Q: What does r2SCAN give for the (110) Ga2Cu4LaCa2 surface in C2/m, monoclinic (7.8 Å slab)?
A: The theoretical band gap is 0.0 eV.

Q: What does MS-PBEl give for cesium hexabromouranate(IV) in Fm-3m, cubic (remark: doubtful)?
A: The theoretical band gap is 0.0 eV.

Task: estimate the HSE06 result for a thin (100)-oriented layer of Al3Ta2 (≈9 Å thick, Al → Ru substitution at the outermost Al sites).
Answer: theoretical band gap 0.0 eV

Task: estimate the HISS result for molybdenum diphosphide in Cmc21, orthorhombic.
Answer: theoretical band gap 0.0 eV
When it is measured, the band gap is 0 eV (orthorhombic Cmc21, metallic, no gap).

Q: What does HSE06 give for the (100) Al2InZn2 surface in I4/mmm, tetragonal (9.9 Å slab)?
A: The theoretical band gap is 0.0 eV.

Q: What does HISS+SOC give for the (10-10) surface of TiNbSi in P-62m (11.7 Å film)?
A: The theoretical band gap is 0.0 eV.

Task: estimate the HSE06 result for the (11-20) surface of LaYGeSe in R3m (8.4 Å film) (remark: doubtful: the gap is so narrow that the bands may be crossed or inverted).
Answer: theoretical band gap 0.1 eV

Task: estimate the LDA result for HAlTeO5 in C2/c, monoclinic.
Answer: theoretical band gap 1.5 eV

Q: What does r2SCAN give for the (010) surface of Cd3HgS3Se in Cm (8.4 Å film)?
A: The theoretical band gap is 1.9 eV.

Task: estimate the PBEsol result for MgAl2GeN4 in I-42m.
Answer: theoretical band gap 3.3 eV

Task: estimate the HSE06 result for the (100) BiAgSF2 surface in Cmcm, orthorhombic (7.6 Å slab) (remark: doubtful: the cells may differ in a second way, such as a distortion that only some of them made, so their differences needn't come from the stated change).
Answer: theoretical band gap 3.9 eV

Q: What does PBEsol give for NiPd2Te4 in C2/m, monoclinic?
A: The theoretical band gap is 0.0 eV.

Q: What does LDA give for the (001) CdCa2O3 surface in Immm, orthorhombic (5.0 Å slab)?
A: The theoretical band gap is 0.8 eV.

Task: estimate the vdW-DF3-opt2 result for the (10-10) Al3RuTi2 surface in P63/mmc, hexagonal (13.2 Å slab).
Answer: theoretical band gap 0.0 eV

Task: estimate the HSE03 result for the (100) Hg3SeTe2 surface in I-4m2, tetragonal (9.1 Å slab).
Answer: theoretical band gap 1.0 eV

Q: What does r2SCAN+rVV10 give for SrCa3Ge2 in Pmc21?
A: The theoretical band gap is 0.7 eV.